First-principles data

Calculations on SrSi₆N₈ (Imm2, #44) with PBEsol yield a computed band gap of 3.12 eV. When it is measured, the band gap is 3.6 eV (powder, diffuse reflectance edge). With MS2, we obtain for Hg₂SSe (R3̄m, #166) (remark: doubtful: it includes the strain energy of another functional's geometry) a formation energy of -0.06 eV per atom.